Computed values

| Crystal | Symmetry | Case | Theory | Remark | Result | experiment |
|---|---|---|---|---|---|---|
| AsBrZn₂ (112̄0) surface | R3m | d_slab = 4.0 Å | WC | - | theoretical band gap 2.6 eV | - |
| ordered Zr₀.₅Ti₀.₅O₂ (1 0 0) surface | Pmma | d_slab = 5.8 Å | r2SCAN+D3(BJ) | - | surface energy 1.1 J/m² | - |
| ClOV | - | Vac_O× defect in a sheet, simulation box of 24 atoms | LDA | - | density of states within about 0.4 eV of the Fermi level 0.847 states/eV per atom; spin polarisation near the Fermi level 80.15 %; net spin moment of the cell 15.7 μB; largest spin moment on one atom 1.896 μB | - |
| AlGaS₆Sc₂ | R3 | - | PW91 | - | hole mass (harmonic mean over directions) 0.671 m_e | - |
| monoclinic InSe | C2/m | sheet, 3 layers | r2SCAN+D3(BJ) | - | electron affinity 3.9 eV | InSe (layered, R3m): electron affinity = 4.45 eV (few layers) |
| Ge3N2O3 | Cmcm | - | MACE-MPA-0+D3(BJ) (machine-learned potential) | - | shear modulus (Hill average) 85.13 GPa; Young's modulus (Hill average) 215.5 GPa; highest zone-centre vibration of the computed cell 762.9 cm⁻¹; Poisson's ratio (Hill average) 0.266; longitudinal speed of sound in a polycrystal 6.909 km/s; transverse speed of sound in a polycrystal 3.903 km/s | - |
| CuGeHf (0 0 1) surface | I4/mmm | d_slab = 6.7 Å | GGA-PBEsol | - | mean distance to the nearest neighbour 2.646 Å; distance between the film's outermost nuclei 4.162 Å; shortest distance between two atoms 2.645 Å | - |
| AlCMoTi (112̄0) surface | P3̄m1 | d_slab = 7.6 Å | GGA-PBEsol | - | surface energy 2.8 J/m² | - |
| Ag₂AlCu₂ | R3m | - | GGA-PBE | - | density of states within about 0.4 eV of the Fermi level 0.278 states/eV per atom | - |
| C₇Ta₆Zr | C2/m | P_C defect (site 4 of 4), 1 out of 21 | GGA-PBE | - | lattice constant a 5.554 Å; lattice constant b 3.207 Å; lattice constant c 18.44 Å; mean distance from the doped site to its 6 nearest neighbours 2.463 Å; change in volume per atom 2.092 % | - |
| ordered W₀.₅Mo₀.₅Si₂ | C2/m | - | LDA | - | lowest optical phonon at the zone centre (negative if imaginary) 164.2 cm⁻¹ | - |
| ordered Al₀.₇₅Ga₀.₂₅P (0 1 0) surface | Cm | d_slab = 7.7 Å | PBE0@PBE | - | electron affinity 3.4 eV | - |
| GaO₃Sc | C2/m | - | GGA-PBE | doubtful | hole mass (harmonic mean over directions) 1.458 m_e | - |
| Cu3Sn | P63/mmc | - | r²SCAN | - | lattice constant a 5.529 Å; lattice constant c 4.257 Å | - |
| Br₃Cr | R3̄ | - | LDA | - | hole mass (harmonic mean over directions) 2.683 m_e; largest spin moment on one atom 2.774 μB | ordered moment = 2.83 μB (rhombohedral BiI3 type, for Cr, polarized neutron diffraction) |
| O₄TiW | Pmn2₁ | - | r²SCAN | - | volume 11 Å³ per atom | - |
| 2H-S₂Ta | - | atomically thin sheet, 3-layer | MS2 | - | density of states within about 0.2 eV of the Fermi level 0.736 states/eV per atom | - |
| CHfN₂Ti₂ (0 1 0) surface | Immm | d_slab = 4.4 Å | GGA-PBE | - | surface energy 1.5 J/m² | - |
| S₃Sb₂ | C2/m | atomically thin sheet, 2-layer | revPBE+D3(BJ) | - | theoretical band gap 1.0 eV | bulk S3Sb2 (antimonite, Pnma): band gap = 1.7 eV |
| Ba₃Nb₂O₉Sr | P3̄m1 | Mo_Nb defect, 1 out of 4 | GGA-PBEsol | doubtful: it includes the strain energy of another functional's geometry | substitution energy 2.9 eV | - |
| AlGaLi₂O₄ | C222₁ | - | GGA-PBEsol | - | bulk modulus 92 GPa | - |
| ZrGa2-type Al₂Ti | - | Ta_Ti defect, 1 out of 12 | GGA-PBEsol | - | lattice constant a 3.902 Å; lattice constant b 12.09 Å; lattice constant c 3.964 Å; mean distance from the doped site to its 12 nearest neighbours 2.823 Å; change in volume per atom 0.103 % | - |
| BiSb₃Se₆ | Cm | - | MACE-MPA-0+D3(BJ) (machine-learned potential) | - | energy of formation -0.3 eV per atom | - |
| rock-salt SrO | Fm-3m | (001) surface, 15.6 Å film | WC | - | surface energy 0.6 J/m² | - |